[PBEsol] IrCo6 (space group R-3, no. 148): unit cell dimension a = 6.595 Å, unit-cell parameter c = 6.100 Å, crystal density = 11.84 g/cm³, average distance from each atom to its closest neighbor = 2.453 Å, average distance from Ir to its 12 nearest neighbors = 2.508 Å
[PBEsol] La2FeAlO6 (space group R-3, no. 148) (remark: not the ground state): maximum local spin moment = 3.963 Bohr magnetons
[LDA] rutile-type silica (110), film thickness 14.8 Å (remark: doubtful: it includes the strain energy of another functional's geometry): surface energy per unit area = 1.67 J/m^2; vs experiment: SiO2 (phase not stated): mean surface energy = 0.287 J/m² (surface free energy in vacuo)
[PBEsol] Fe3Sn (0001) (space group P63/mmc, no. 194), film thickness 6.4 Å: magnetic moment = 1.69 μB per atom
[r2SCAN] manganese silicon nitride (space group Pna21, no. 33), Ga-for-Si substitution, substituted fraction x = 1/8: substitution energy E_sub = 2.84 eV
[r2SCAN] zirconium germanate (001) (space group I41/a, no. 88), film thickness 10.5 Å: valence band maximum below the vacuum level = 7.83 eV
[PBEsol] Sr3Fe2O5 (010) (space group Immm, no. 71), film thickness 7.6 Å: surface energy per unit area = 0.99 J/m^2
[HSE06] strontium nitride iodide (11-20) (space group R-3m, no. 166), film thickness 7.9 Å: calculated electronic band gap = 1.64 eV
[PBE] Li3Cu2Cl5 (space group C2/m, no. 12): effective mass of electrons = 0.54 m_e
[r2SCAN] cuprite cuprous oxide, neutral Cu vacancy, supercell size: 24 atoms, chemical potential limit: O-rich (remark: doubtful: it includes the strain energy of another functional's geometry): energy of formation = 0.11 eV
[PET-MAD-S 1.6+D3(BJ) (machine-learned potential)] Na2LiF3 (space group P-3m1): V/N = 10.5 Å^3/atom
[PBE] CdNiO2 (space group R-3m, no. 166), neutral Cd-on-Ni antisite defect, 28-atom simulation cell (remark: doubtful): near-Fermi-level density of states (DOS, window half-width ≈ 0.4 eV) = 0.107 states/eV per atom, spin polarization around the Fermi energy = -23.71 %
[PBE] CsCl-type YCu (110), film thickness 7.4 Å: work function φ = 3.22 eV
[LDA] AlIn2Ga3N6 (space group Cm, no. 8): calculated electronic band gap = 1.03 eV
[PET-OMat-S (machine-learned potential)] In2AlGaSe4, sheet: ΔEf = -0.55 eV/atom
[r²SCAN+D3(BJ)] MoSe2 (space group P21/m), sheet, 4 layers: calculated electronic band gap = 0.00 eV; vs experiment: MoSe2 (double layer, P63/mmc): band gap = 1.58 eV (few layers, film, 2 layers, 77 K, scanning tunnelling spectroscopy)
[LDA+U] geikielite (magnesium titanate) (space group R-3, no. 148), (11-20) surface, film thickness 7.6 Å: calculated lowest direct band-gap energy E_dir = 3.158 eV; vs experiment: bulk MgTiO3 (R-3): band gap = 3.7 eV (298 K)
[MS2] ordered In0.25Al0.75, (0001) thin film, ≈8-Å-thick layer (remark: doubtful): near-Fermi-level density of states (DOS, window half-width ≈ 0.2 eV) = 0.534 states/eV per atom
[r2SCAN] L12 Pd3Pt (space group Pm-3m) (remark: doubtful): near-Fermi-level density of states (DOS, window half-width ≈ 0.4 eV) = 1.501 states/eV per atom
[WC] Sr2S3 (space group I41md): calculated electronic band gap = 1.25 eV
[HSE06+D3(BJ)] rhombohedral antimony selenide (space group R-3m, no. 166), 2D sheet, 2-layer slab (remark: doubtful: the step to a band edge, which was taken from another method's bands, may not hold here): valence band maximum below the vacuum level = 5.34 eV; vs experiment: Sb2Se3 (orthorhombic, Pbnm setting, Pnma): ionisation energy = 5.13 eV ((100) face, XPS valence band edge and secondary electron cut-off)
[LDA] ordered AlP0.25As0.75 (space group Amm2, no. 38): bulk modulus B0 = 78 GPa
[PBE] RuIr (110) (space group P4/mmm, no. 123), film thickness 11.4 Å: work function φ = 5.24 eV
[PBE] zirconium diphosphide (010) (space group Pnma, no. 62), film thickness 5.2 Å: CBM depth below vacuum = 3.88 eV
[HSE06@PBE] ordered Mg0.75Zn0.25Se (space group P-43m, no. 215): calculated electronic band gap = 3.13 eV
[PBE] TiAl4 (001) (space group Immm, no. 71), film thickness 7.0 Å: work function φ = 4.60 eV
[MACE-MPA-0 (machine-learned potential)] LiH (space group Fm-3m), (110) surface, 4.2 Å film: surface energy per unit area = 0.91 J/m^2
[r2SCAN] Si3CGe2 (space group Imm2): near-Fermi-level density of states (DOS, window half-width ≈ 0.2 eV) = 0.068 states/eV per atom
[rSCAN] sodium bismuth fluoride (11-20) (space group R-3m, no. 166), film thickness 6.0 Å: CBM depth below vacuum = 2.32 eV
[PBE] full-Heusler Co2FeSi (110), film thickness 7.9 Å: work function φ = 4.82 eV
[r2SCAN] Mg4PBr5 (space group P-62m), (10-10) surface, 13.6 Å film: CBM depth below vacuum = 2.90 eV
[PBE] NbMo2CN2 (space group P3m1, no. 156), neutral Mo vacancy (next to 6 N), vs. pure elements, 24 atoms/cell: energy of formation = 1.67 eV